Calculated properties

r2SCAN gives TaMnGe (Pnma) a calculated band gap with spin-orbit coupling of 0.00 eV.
r2SCAN gives SrAu10Bi (Pmmm) a calculated band gap with spin-orbit coupling of 0.00 eV.
r2SCAN gives EuIr2Si2 (I4/mmm) a calculated band gap with spin-orbit coupling of 0.00 eV. As measured, it has a band gap of 0 eV (a metal, no gap).
r2SCAN gives LaPtO3 (P21/m) a calculated band gap with spin-orbit coupling of 0.00 eV.
r2SCAN+rVV10 gives La6ZnBi2 (P-62m) a calculated band gap with spin-orbit coupling of 0.00 eV.
r2SCAN+rVV10 predicts that Sr2InTeS5 (Cmc21) has a calculated band gap with spin-orbit coupling of 0.00 eV.
r2SCAN+U gives CoIn2TeO8 (Cmmm) a calculated band gap with spin-orbit coupling of 0.00 eV.
r2SCAN+U+rVV10 gives V2WI12 (C2/m) a calculated band gap with spin-orbit coupling of 0.00 eV.
r2SCAN predicts that La2AgAuZn4 (Amm2) has a calculated band gap with spin-orbit coupling of 0.00 eV.
r2SCAN predicts that Pt3Au5 (P2/m) has a calculated band gap with spin-orbit coupling of 0.00 eV.
r2SCAN gives NiPt (P2) a calculated band gap with spin-orbit coupling of 0.00 eV. Experimentally, Pt0.5Ni0.5 (alloy, disordered fcc, Fm-3m) has a band gap of 0 eV (a metal, no gap).
r2SCAN predicts that Ni3Sb (Pm-3m) has a calculated band gap with spin-orbit coupling of 0.00 eV.
r2SCAN gives Ho5Ni2Bi (I4/mcm) (remark: 4f levels left out) a calculated band gap with spin-orbit coupling of 0.00 eV.
r2SCAN gives Pu3As2O2 (C2/m) a calculated band gap with spin-orbit coupling of 0.00 eV.
r2SCAN predicts that Ni2Rh2Ir (R-3m) has a calculated band gap with spin-orbit coupling of 0.00 eV.
r2SCAN predicts that Ta2NbIn (P4/mmm) has a calculated band gap with spin-orbit coupling of 0.00 eV.
HSE06 predicts that La4SiTe2S (P2/m) has a calculated band gap with spin-orbit coupling of 0.00 eV.
HSE06 predicts that YTeSe (Immm) has a calculated band gap with spin-orbit coupling of 0.00 eV.
HSE06 predicts that YAu3 (Pm-3n) has a calculated band gap with spin-orbit coupling of 0.00 eV.
r2SCAN predicts that TaNi6Zn5 (Cmmm) has a calculated band gap with spin-orbit coupling of 0.00 eV.
HSE06 predicts that La6As2TeS3 (C2/m) has a calculated band gap with spin-orbit coupling of 0.00 eV.
HSE06 predicts that La6P2TeSe3 (C2/m) has a calculated band gap with spin-orbit coupling of 0.00 eV.
r2SCAN gives ScIrTe (F-43m) a calculated band gap with spin-orbit coupling of 0.00 eV.
r2SCAN gives Sr3Pd7Pt2 (R-3m) a calculated band gap with spin-orbit coupling of 0.00 eV.